Calculations on Mn3S2Te (P3m1) with DFT-PBE (remark: not the ground state) yield an atomic volume of 25.0 Å³/atom.

With PBE+D3(BJ), we obtain for WMo3S7Se (P3m1) an atomic volume of 17.6 Å³/atom.

With CHGNet 0.3.0 (machine-learned potential), we obtain for ordered Hf₀.₅Zr₀.₅O₂ (I4₁md, tetragonal) an atomic volume of 13.0 Å³/atom.

With DFT-PBE, we obtain for Rb3AgO2 (R-3c) an atomic volume of 26.2 Å³/atom. When Rb3AgO2 (P212121) is measured, the volume is 24.55 Å³/atom (diffraction).

With DFT-PBE, we obtain for O₅TiW (Pmn2₁, orthorhombic) (+1.5% biaxial strain in the (100) plane) an atomic volume of 13.8 Å³/atom.

Calculations on ordered AlTe₀.₅Se₀.₂₅S₀.₂₅ (P3m1, trigonal) with PBE+D3(BJ) yield an atomic volume of 26.6 Å³/atom.

Calculations on ordered Hf₀.₅Ti₀.₅Si (P2₁/m, monoclinic) (-2.4% uniaxial strain along [001]) with DFT-PBEsol yield an atomic volume of 15.5 Å³/atom.

With DFT-PBE, we obtain for HfO₈Ta₃ (Immm, orthorhombic) (at 3 GPa) an atomic volume of 12.1 Å³/atom.

With rev-vdW-DF2, we obtain for SSeSn (P3m1, trigonal) (P3m1 order with 40% unlike pairs) an atomic volume of 24.6 Å³/atom.

Calculations on hexagonal WO3 (P6/mmm) with MACE-MPA-0 (machine-learned potential) yield an atomic volume of 15.7 Å³/atom. In the lab, WO3 (P6/mmm) shows a volume of 14.99 Å³/atom (diffraction).

With DFT-PBE, we obtain for AgCu₂In (Pm, monoclinic) an atomic volume of 16.1 Å³/atom.

Calculations on body-centered cubic Au with LAK yield an atomic volume of 19.4 Å³/atom. Experiment gives Au (Fm-3m) a volume of 16.96 Å³/atom (diffraction).

Calculations on CdIn₂ (Fm3̄m, cubic) with DFT-PBE yield an atomic volume of 28.7 Å³/atom.

With PET-OMAD-S (machine-learned potential), we obtain for NaCl-type LaS (at 0.5 GPa) an atomic volume of 24.6 Å³/atom. As measured, LaS (Fm-3m) at ambient pressure has a volume of 24.24 Å³/atom (diffraction).

With SevenNet-l3i5 (machine-learned potential), we obtain for F₂HfN₂Sn (P4̄m2, tetragonal) an atomic volume of 12.0 Å³/atom.

Calculations on BiLiSe₂ (R3̄m, rhombohedral) with DFT-PBE yield an atomic volume of 24.6 Å³/atom.